With PET-OMat-S (machine-learned potential), we obtain for Ni$_5$Ag$_2$ in C2/m, No. 12 a bulk elastic modulus of 153 GPa.

With rSCAN, we obtain for the As$_{\mathrm{Se}}$ defect in WMoS$_3$Se in R3m, No. 160 (-1.5% biaxial strain in the (0001) plane (indexed on the ordered cell), 1 in 4) (remark: doubtful: it includes the strain energy of another functional's geometry) a ΔE$_{sub}$ of 1.7 eV.

With revTPSS, we obtain for Si substituting for Ge in a sheet of Sb2Ge3O9 (1 in 6) an ionization potential of 6.4 eV.

Calculations on the (11-20) surface of Cd2SeTe in P3m1 (9.1 Å film) with PBEsol (remark: doubtful: it includes the strain energy of another functional's geometry) yield a specific surface energy of 0.2 J m-2.

Calculations on Ni$_3$Ga$_4$ in C2/m, No. 12 with PBEsol yield a shortest interatomic distance d$_{min}$ of 2.389 angstrom.

With HSEsol, we obtain for a sheet of Sb$_2$Te$_3$ in Pnma, No. 62 (2-layer) a CBM depth below vacuum of 4.1 eV.

Calculations on ScNbC$_2$ in R$\bar{3}$m, No. 166 with r2SCAN yield a density of states at the Fermi energy of 0.135 states/eV per atom.

Calculations on S substituting for P in B6P in R-3m (1 in 4) with r2SCAN yield a unit cell dimension a of 5.964 angstrom, a c-axis lattice parameter of 11.99 angstrom, an average of the 3 shortest interatomic distances from the doping site of 1.882 angstrom and a relative change in mean atomic volume of 0.883 %.

With PBEsol, we obtain for CdZnSe$_2$(11$\bar{2}$0) in R3m, No. 160 (thickness t = 8.3 Å) an ionization potential of 5.7 eV.

Calculations on the (001) surface of B20 PtAl in P213 (9.8 Å film) with PBE yield a density of states within about 0.2 eV of the Fermi energy of 0.297 states/eV per atom.

With HSE06@PBE, we obtain for a sheet of Sb$_4$S$_3$Te$_3$ in Cm, No. 8 (2-layer) a calculated E$_g$ of 0.6 eV.

With PET-OMat-S (machine-learned potential), we obtain for HfTaN$_2$(11$\bar{2}$0) in P$\bar{6}$m2, No. 187 (thickness t = 7.6 Å) a specific surface energy of 2.1 J m-2.

With PBE, we obtain for TiNbSi$_4$(110) in F222, No. 22 (thickness t = 4.1 Å) a specific surface energy of 1.9 J m-2.

Calculations on a sheet of Ga$_6$Te$_2$Se$_3$S with PBE yield a ΔE$_{mix}$ vs. isostructural 2D Ga$_3$TeSe$_2$ and 2D Ga$_3$TeS$_2$ of 0.784 meV/atom.

Calculations on the (11-20) surface of CdZnS2 in R3m (6.0 Å film) with WC (remark: doubtful: it includes the strain energy of another functional's geometry) yield a specific surface energy of 0.5 J m-2.

Calculations on BaSrHf2O6 in P4/mmm, #123 with PBE yield an atomic volume of 15 Å³ per atom.

Calculations on the V$_{\mathrm{O}}^{0}$ defect in rutile GeO$_2$ in P4$_2$/mnm, No. 136 (supercell size: 24 atoms) with PW91 yield a calculated maximum gap around the Fermi energy of 1.348 eV and a calculated energy gap between occupied and unoccupied states of 1.348 eV. In the lab, undoped GeO2 (rutile, P42/mnm) shows a band gap of 4.68 eV (10 K, optical absorption).

With SevenNet-l3i5 (machine-learned potential), we obtain for Mg4Ag3Au in Im-3m an atomic volume of 18 Å³ per atom.

Calculations on zircon-type ScPO4 in I41/amd with SevenNet-0 (machine-learned potential) yield an atomic volume of 11 Å³ per atom. In experiments on ScPO4 (I41/amd), the volume is 10.50 Å³/atom (diffraction).

Calculations on trigonal Ti$_2$C(11$\bar{2}$0) in R$\bar{3}$m, No. 166 (thickness t = 7.6 Å) with LDA (remark: doubtful: it includes the strain energy of another functional's geometry) yield a specific surface energy of 3.3 J m-2.

Calculations on the V$_{\mathrm{Sc}}^{0}$ defect in ScN in I4/mmm, No. 139 (biaxially strained by -3% in the (001) plane, cell of 32 atoms) with PBE yield an average displacement of first-nearest-neighbor atoms away from the defect site of 0.113 angstrom and a max. displacement of host atoms of 0.155 angstrom.

With PET-OMat-S (machine-learned potential), we obtain for Si2GeC in P-4m2 an atomic volume of 15 Å³ per atom.

With revPBE, we obtain for CuPt-ordered In$_2$PAs(11$\bar{2}$0) (thickness t = 10.6 Å) a CBM depth below vacuum of 3.9 eV.

With MACE-MPA-0 (machine-learned potential), we obtain for AlInO$_3$ in R3c, No. 161 a bulk elastic modulus of 167 GPa.